We ran PBEsol on K2RbBiCl6 (Fm-3m) (at 4.5 GPa) and found that its a is 10.76 Å, its D_calc is 3.118 g/cm3, its mean nearest-neighbor separation is 2.857 Å, its minimum distance from Rb to its nearest neighbors is 2.786 Å, its longest Rb bond length in the first coordination shell is 2.786 Å and its ΔV/V is -15.52 %.

When HfSiP2Br2 (Pm) (at 0.5 GPa) is calculated with r2SCAN+D3(BJ), the a is 6.144 Å, the length of lattice vector b is 3.595 Å, the c is 6.871 Å, the D_calc is 4.688 g/cm3, the mean nearest-neighbor separation is 2.361 Å and the mean distance between the Br site and its first-shell neighbors is 2.634 Å.

When alpha-germanium telluride (No. 160) (-0.75% biaxial strain in the (0001) plane) is calculated with PBEsol, the a is 4.132 Å, the c is 10.56 Å, the D_calc is 6.391 g/cm3, the mean nearest-neighbor separation is 2.819 Å, the minimum distance from Ge to its nearest neighbors is 2.819 Å and the longest Ge bond length in the first coordination shell is 3.124 Å. In the lab, unstrained GeTe (R3m) shows a density of 6.14 g/cm³. In the lab, unstrained GeTe (rhombohedral distorted rocksalt, R3m) shows a = 4.165, c = 10.67 Å (309 K, hexagonal setting, neutron powder diffraction).

When ordered Hf0.5Ti0.5O2 (No. 115) (at 5 GPa) is calculated with PBE, the a is 3.479 Å, the c is 5.144 Å, the D_calc is 7.743 g/cm3, the mean nearest-neighbor separation is 1.982 Å, the minimum distance from Hf to its nearest neighbors is 2.006 Å and the longest Hf bond length in the first coordination shell is 2.006 Å. Measurements on Hf0.5Ti0.5O2 (Pbcn) at ambient pressure find a density of 7.21 g/cm³.

When Ni3Sn2Bi2 (No. 8) (+1% uniaxial strain along [100]) is calculated with PBEsol, the a is 12.56 Å, the length of lattice vector b is 4.094 Å, the c is 5.363 Å, the D_calc is 10.37 g/cm3, the mean nearest-neighbor separation is 2.623 Å and the minimum distance from Ni to its nearest neighbors is 2.520 Å.

We ran PBEsol on La3Ga2Al2Cl (No. 8) and found that its a is 11.31 Å, its length of lattice vector b is 11.54 Å, its c is 8.071 Å, its D_calc is 5.690 g/cm3, its mean nearest-neighbor separation is 2.773 Å and its β (conventional cell) is 134.3 deg.

We ran PBE+D3(BJ) on MoReTe4 (No. 187) and found that its a is 3.537 Å, its c is 13.41 Å, its D_calc is 9.059 g/cm3 and its mean nearest-neighbor separation is 2.706 Å.

When AlB3N2P2 (Pmm2) is calculated with PBE+D3(BJ), the a is 3.050 Å, the length of lattice vector b is 6.216 Å, the c is 5.334 Å, the D_calc is 2.453 g/cm3 and the mean nearest-neighbor separation is 1.605 Å.

When Fe4Ni (No. 12) (+1.5% biaxial strain in the (100) plane) is calculated with PBE, the a is 8.503 Å, the length of lattice vector b is 2.509 Å, the c is 6.354 Å, the D_calc is 7.958 g/cm3, the mean nearest-neighbor separation is 2.498 Å and the minimum distance from Fe to its nearest neighbors is 2.491 Å.

We ran PBE on sapphire (aluminum oxide) (-1.2% biaxial strain in the (0001) plane) and found that its a is 4.750 Å, its c is 13.20 Å, its D_calc is 3.940 g/cm3, its mean nearest-neighbor separation is 1.860 Å, its minimum distance from O to its nearest neighbors is 1.860 Å and its longest O bond length in the first coordination shell is 1.980 Å. Experimentally, unstrained Al2O3 (α, R-3c) has a = 4.758, c = 12.991 Å and a density of 3.97 g/cm³ (theoretical density).

We ran LDA on SnC3Si (No. 160) (at 8 GPa) and found that its a is 3.144 Å, its c is 38.77 Å, its D_calc is 5.488 g/cm3, its mean nearest-neighbor separation is 1.830 Å, its minimum distance from Si to its nearest neighbors is 1.808 Å and its longest Si bond length in the first coordination shell is 1.922 Å.

We ran rev-vdW-DF2 on Sn2ZnF6 (No. 71) and found that its a is 4.135 Å, its length of lattice vector b is 5.354 Å, its c is 12.21 Å, its D_calc is 5.122 g/cm3 and its mean nearest-neighbor separation is 2.157 Å.

When ordered Ta0.25Nb0.75C (No. 25) (+3.6% biaxial strain in the (100) plane) is calculated with PBEsol, the a is 3.058 Å, the length of lattice vector b is 11.06 Å, the c is 5.601 Å, the D_calc is 8.904 g/cm3, the mean nearest-neighbor separation is 2.235 Å and the minimum distance from Nb to its nearest neighbors is 2.203 Å.

We ran PBE+U on AgNiNbO4 (No. 95) and found that its a is 6.343 Å and its c is 8.976 Å.

When In2GaAl3N6 (No. 8) (+0.75% biaxial strain in the (001) plane) is calculated with PBEsol, the a is 12.11 Å, the length of lattice vector b is 3.271 Å, the c is 7.672 Å, the D_calc is 5.253 g/cm3, the mean nearest-neighbor separation is 1.944 Å and the minimum distance from N to its nearest neighbors is 1.883 Å.

When ordered In0.5Al0.5Sb (No. 122) (+2% biaxial strain in the (001) plane) is calculated with PBEsol, the a is 6.466 Å, the c is 12.39 Å, the D_calc is 4.941 g/cm3, the mean nearest-neighbor separation is 2.726 Å, the minimum distance from Al to its nearest neighbors is 2.689 Å and the longest Al bond length in the first coordination shell is 2.689 Å.